formula & symmetry & case & measured & functional & result \\
\hline
Zr$_2$HfS$_2$Se$_4$ & P3m1, trigonal & -1.5% biaxial strain in the (0001) plane & - & rev-vdW-DF2 & mean atomic volume 24 Å³/atom \\
ordered Sn$_{1.5}$Ge$_{2.5}$Pb$_3$ & Cm, monoclinic & - & - & DFT-PBEsol & mean atomic volume 33 Å³/atom \\
Sb3S3O2 & I4/mmm & -3% biaxial strain in the (001) plane & - & rev-vdW-DF2 & strain-induced change in total energy 23.92 meV/atom; average in-plane stress (tensile positive) -6.738 GPa \\
La$_2$SnBr$_2$ & R$\bar{3}$m, rhombohedral & +1% biaxial strain in the (0001) plane & - & r2SCAN+D3(BJ) & strain-induced change in total energy 1.473 meV/atom; average in-plane stress (tensile positive) 0.655 GPa \\
YAgAl & P$\bar{6}$m2, hexagonal & - & - & HSE12s & electronic density of states near the Fermi level (within about 0.2 eV) 0.355 states/eV per atom; ΔE relative to Imm2 17.85 meV/atom \\
Sr3Al2O6 & I4/mmm & +2.4% biaxial strain in the (100) plane, other dimensions held & - & SevenNet-0 (machine-learned potential) & strain-induced change in total energy 11.74 meV/atom; average in-plane stress (tensile positive) 5.624 GPa \\
Co & Fm-3m & -2% uniaxial strain along [001] & Co (cubic close-packed (fcc), nanocrystalline, Fm-3m): ordered moment = 1.8 μB (film, 21.6 nm, for Co, 300 K, SQUID magnetometry) & DFT-r2SCAN & electronic density of states near the Fermi level (within about 0.2 eV) 0.697 states/eV per atom; ⟨v$_F$⟩ 5.313 10⁵ m/s; spin polarization P close to the Fermi level -66.25 %; largest atomic spin magnetic moment 1.983 Bohr magnetons \\
CaCu3SiGe3O12 & R-3 & - & - & MS1 & magnetic moment per atom 0.1 μ_B/atom \\